At the PBE level, Sn3Si (P3m1) shows a volume per atom of 32 A^3/atom.
At the PBEsol level, GaAl2As3 (No. 156) (biaxially strained by +0.5% in the (0001) plane) shows a volume per atom of 23 A^3/atom.
At the PBE level, HfTa (No. 164) shows a volume per atom of 20 A^3/atom.
Measurements on Hf0.5Zr0.5O2 (alloy, Pca21) find a static permittivity of 33.66 (at 100 kHz, 12 nm ALD ferroelectric film between TiN electrodes, annealed at 500 °C, from butterfly-shaped voltage sweep, capacitance-voltage). According to PBEsol, ordered Hf0.5Zr0.5O2 (No. 115) (shear strain of +4.5% between the [001] and [110] directions) has a static dielectric constant ε0 of 46.
At the MACE-MPA-0 (machine-learned potential) level, face-centered cubic Ru shows a highest Gamma-point phonon wavenumber of the calculated cell of 146.3 1/cm.
At the PBE level, HfTa2Nb2C5 (R-3m) shows a volume per atom of 11 A^3/atom.
At the r2SCAN level, ordered In0.5Ga0.25Al0.25P (No. 160) (under an applied pressure of 2 GPa) shows a (V − V0)/V0 of -2.428 %.
At the PBE level, CdZn3B (No. 191) (under an applied pressure of 6 GPa) shows a volume per atom of 14 A^3/atom.
At the PBE level, Li2Ag (No. 191) shows a bulk modulus of 34 GPa.
At the r2SCAN level, Pt2CuHg (No. 225) shows a DOS near EF (about ±0.2 eV) of 0.235 states/eV per atom and an average vF of 8.349 10⁵ m/s.
According to PW91, KMgAs (No. 129) (+3% biaxial strain parallel to (100), zero out-of-plane strain) has a lowest optical-branch frequency at the BZ center (negative for an imaginary mode) of 85.01 1/cm.
According to r2SCAN, Li2TiMoO6 (P4/mmm) has a volume per atom of 11 A^3/atom.
When unstrained KNbO3 (P4mm) is measured, the volume is 12.98 Å³/atom (diffraction). At the PBEsol level, KNbO3 (Pm-3m) (+0.75% biaxial strain in the (001) plane) shows a volume per atom of 13 A^3/atom.
At the PBEsol level, ordered Hf0.75Zr0.25O2 (No. 38) shows a volume per atom of 11 A^3/atom.
According to PBE+D3(BJ), ordered TaTe0.25Se1.75 (No. 156) has a volume per atom of 22 A^3/atom.
At the PBE level, Y4Fe3Rh6Si5 (R-3m) shows a cell length a of 5.434 Å and a lattice parameter c of 33.47 Å.
According to RPBE, La2CuTiO6 (No. 225) has a magnetic moment of 0.0 μ_B/atom.
According to PBE, Sc3TaO7 (C2221) (+0.8% biaxial strain in the (010) plane) has a calculated minimum vertical band gap of 3.530 eV.
At the SCAN level, Cs2LiBiBr6 (Fm-3m) shows a volume per atom of 35 A^3/atom.
When BiFeO3 (rhombohedrally distorted perovskite, R3c) is measured, the ordered moment is 4.11 μB (single crystal, for Fe). At the r2SCAN level, BiFeO3 (No. 161) (in the ferromagnetic phase) shows a DOS near EF (about ±0.2 eV) of 0.300 states/eV per atom, a spin polarisation near the Fermi level of -28.48 % and a maximum site-projected spin moment of 3.732 μ_B.
At the GW (G0W0 from PBE) level, SnSi2 (No. 119) (biaxially strained by -2.25% in the (001) plane) (remark: doubtful: the step to a band edge, which was taken from another method's bands, may not hold here) shows a calculated minimum vertical band gap of 0.791 eV.
According to PBE, LuGaO3 (No. 194) has a volume per atom of 12 A^3/atom.
According to GW (G0W0 from PBE), GeSi2 (No. 164) has a calculated minimum vertical band gap of 1.749 eV.
According to MS2, NbSeTe (No. 156) has a DOS near EF (about ±0.4 eV) of 0.736 states/eV per atom.